When unstrained Si3N4 (P63/m) is measured, the volume is 10.40 Å³/atom (295 K, diffraction). willemite-II Si₃N₄ (uniaxially strained by +3% along [001]) was studied in GGA-PBE, where its volume equals 9.8 Å3/atom. Within MACE-MPA-0 (machine-learned potential), Pb2HfSnO6 (P4mm) is found to have an E_f of -2.13 eV per atom. monoclinic Cd₄S₃Te (Cm, No. 8) was studied in Stillinger-Weber (force field), where its volume equals 26.9 Å3/atom. Within GGA-PBEsol, orthorhombic CoNiSi₂ (Pmc2₁, No. 26) is found to have a DOS within ~0.2 eV of E_F of 0.332 states/eV per atom. trigonal GeSi₂ (P3m1, No. 156) (uniaxially strained by +2% along [0001]) was studied in Tersoff (force field), where its volume equals 21.1 Å3/atom. rhombohedral Ge₂SiN₄ (R3m, No. 160) ((0001) in-plane biaxial strain of -0.75%) was studied in GGA-PBE, where its volume equals 9.5 Å3/atom. Within BLYP, tetragonal MoAlN (P4/nmm, No. 129) is found to have a DOS within ~0.2 eV of E_F of 0.448 states/eV per atom. Within rev-vdW-DF2, Ba3ZrTi2O9 (Pmm2) (+2% uniaxial strain along [001]) is found to have a calculated VBM–CBM gap of 2.09 eV.